Within PET-OMAD-S (machine-learned potential), Al4P2AsSb [Cm, no. 8] is found to have a cell volume per atom of 23.0 Å³/atom.
Within PBE, LiBiSn2O6 [R3, no. 146] (at 6 GPa) is found to have an average electron effective mass of 0.93 m₀.
Ga5AlSb6 [P31m, no. 157] was studied in PBEsol, where its cell volume per atom equals 28.5 Å³/atom.
Within LDA, L10 AuAg (+3% [100] uniaxial strain) is found to have a calculated band gap Eg of 0.00 eV.
CaSc2HfO6 [R32, no. 155] was studied in SevenNet-l3i5 (machine-learned potential) (remark: without LO-TO splitting), where its highest Γ-point phonon frequency equals 687 cm⁻¹.
Within r2SCAN+D3(BJ), InGa3Se4 [Cm, no. 8] ((100) biaxial strain, ε = -0.8%) is found to have an average electron effective mass of 0.14 m₀.
Within non-SCC DFTB (tight binding), SiO2 [Ima2, no. 46] (+4.5% [001]/[100] shear strain) is found to have an elastic strain energy of 2.279 meV atom⁻¹ and a shear stress of 0.967 GPa.
An isolated sheet of SnGeSe2 (uniaxial strain εxx = -1%, x ∥ shortest lattice vector) was studied in MACE-MPA-0 (machine-learned potential) (remark: without LO-TO splitting), where its highest Γ-point phonon frequency equals 214 cm⁻¹.
Sn3SSe5 [P3m1, no. 156] ((0001) biaxial strain, ε = -1%) was studied in HSE06@PBE, where its calculated band gap Eg equals 1.09 eV. Experiment gives unstrained Sn3SSe5 (alloy, P-3m1) an optical gap of 1.41 eV (300 K, piezoreflectance).
Within PBEsol, ScAlN2 [P4/mmm, no. 123] (at 6 GPa) (remark: without LO-TO splitting) is found to have a highest Γ-point phonon frequency of 654 cm⁻¹.
Heusler MnCo2Si [Fm-3m] was studied in WC, where its N(E) within ~0.2 eV of EF equals 0.305 states/eV per atom, its mean Fermi velocity ⟨vF⟩ equals 5.109 10⁵ m/s, its spin polarisation in the vicinity of the Fermi level equals 98.85 % and its maximum spin magnetic moment on a single atom equals 2.875 Bohr magnetons. Measurements on MnCo2Si (Fm-3m) find an ordered moment of 3.57 μB (Heusler, for Mn).
Cd2Zn2S3Se [Pm, no. 6] was studied in HSE06, where its calculated band gap Eg equals 1.95 eV.